Computed values

Cu₂BeSiS₄ in No. 62 | r2SCAN+rVV10 | total magnetic moment per atom: 0.00 μB per atom
NaCl | DD-RSH-CAM | calculated lowest direct band-to-band transition energy minus band gap in DD-RSH-CAM: 0.00 eV
ZrIr₄Pt₂Al₃ (0 0 1) in No. 123 | DFT (r2SCAN) | surface energy: 2.38 J m-2
LaInI in No. 166 | r2SCAN+rVV10 | total magnetic moment per atom: 0.00 μB per atom
Lu₅Ir₂ in No. 15 | DFT (r2SCAN) | volume: 24.1 A^3/atom; vs experiment: volume 23.72 Å³/atom (diffraction)
K₄ZnO₃ in No. 9 | DFT (r2SCAN) | ρ: 2.88 g/cm3 | energy relative to the most stable decomposition products: 40 meV atom⁻¹ | cohesive energy Ec: 3.02 eV atom⁻¹
In(HCO₂)₂(OH) in No. 122 | DD-r2SCANH with spin-orbit coupling | calculated bandgap energy: 8.68 eV
NaZr₄Se₅ in No. 160 | DFT (r2SCAN) | volume: 20.9 A^3/atom
Li₂PbO₃ in No. 12 | r2SCAN+rVV10 | total magnetic moment per atom: 0.00 μB per atom
system (HF)₃(HBr)(CH₃SH) | counterpoise-corrected MP2/CBS with CCSD(T) correction for pairs and strains | per-molecule binding energy E_bind/N: 23.0 kJ/mol
Ru: the Ru(0001) surface with 1 O, 2 Ru and 1 H added, structure dc8448 | Our DFT code (PBEsol) | energy change from the start: -0.89 eV
crystal of WSe₂ with niobium doping of 10^20.5 per cm³, thermally annealed at 475 °C following 1100 °C growth at anion share 0.8 under hydrogen at 10^−1.5 bar | VASP (PBEsol) | log10 of the free hole concentration p in cm⁻³: 20.50 | acceptor ionization energy: 0.0789 eV | log₁₀(solubility/cm⁻³): 21.17 | dopant supersaturation: -0.451 eV
Sc₂Co₃Si₅ in No. 128 | DFT (r2SCAN) | volume: 13.3 A^3/atom
Y₂Os₅B₄ in No. 69 | DFT (r2SCAN) | volume: 13.9 A^3/atom
MoS₂:Nb (N_Nb = 10^20.7 cm⁻³, T_growth = 700 °C, anion share = 0.1) | Our DFT code (r2SCAN) | log10 of the free hole concentration p in cm⁻³: 20.70 | acceptor ionization energy: 0.0980 eV | log₁₀(solubility/cm⁻³): 19.91 | dopant supersaturation: 0.400 eV
LaNiGe in No. 187 | DFT (r2SCAN) | ρ: 7.03 g/cm3 | cohesive energy Ec: 4.90 eV atom⁻¹ | N(EF): 0.866 per eV per atom
NiIrGaGe in R3 | DFT (r2SCAN) | enthalpy of formation: -0.33 eV atom⁻¹
KCu₄Te₃ in No. 123 | r2SCAN+rVV10 | energy relative to the most stable decomposition products: 36 meV atom⁻¹ | N(EF): 0.28 per eV per atom
Zr₅Ir₃Si (112̄2) in No. 193, alt. termination | DFT (r2SCAN) | surface energy: 1.55 J m-2
Si: the Si(001) surface with 1 Al and 2 O added, structure 64e0a4 | Our DFT code (PBEsol) | energy change from the start: -2.27 eV
PON in No. 145 | DFT (r2SCAN) | volume: 11.2 A^3/atom
Ba₂Pd₂In in No. 15, compare: mixture | PBEsol against the same mixture | PBEsol energy relative to the mixture of competing phases: -22 meV atom⁻¹
Ho2RuPt in I4/mmm | DFT (r2SCAN) (remark: 4f moments left out) | total magnetic moment per atom: 0.00 μB per atom
Sr₃CdF₈ in No. 221 | r2SCAN+rVV10 | self-trapping energy EST of a hole: 1.49 eV | single-particle level of the hole polaron measured from the VBM: 4.39 eV
scheelite-type KTcO₄ | DFT (r2SCAN) | calculated bandgap energy: 3.71 eV
Lu₂CI₂ in No. 166 | optB86b-vdW | ρ: 8.14 g/cm3 | energy relative to the most stable decomposition products: -44 meV atom⁻¹
La₂RuI₂ in No. 160 | optB86b-vdW | volume: 33.6 A^3/atom
OV (q = 0) with three side-site Ge atoms in zinc-blende SiC under applied strain components of −2%, −2% and 0% | Our DFT code (PBE) | ZPL position: 1.678 eV | HR parameter S: 1.87 | Stark dipole moment along z: -0.891 D
GaSb, doped with 10^19 cm⁻³ Ge, grown at 700 °C with anion share 0 | VASP (PBEsol with hybrid band edges) | log10 of the free hole concentration p in cm⁻³: 19.23 | acceptor ionization energy: 0.0104 eV | dopant supersaturation: -0.595 eV
Sn in No. 191, spin polarisation off | DFT-PBE | ρ: 6.94 g/cm3 | cohesive energy Ec: 3.13 eV atom⁻¹ | N(EF): 0.51 per eV per atom; vs experiment: Sn (I41/amd): cohesive energy 3.12 eV per atom (heats of formation); Sn (white, tetragonal, I41/amd): density 7.31 g/cm³ (298 K)
AgLaOS in No. 129 | DFT (r2SCAN) | total magnetic moment per atom: 0.00 μB per atom
YCuIn (112̄1) in No. 189 | RPBE | Ead of N using RPBE: -1.44 eV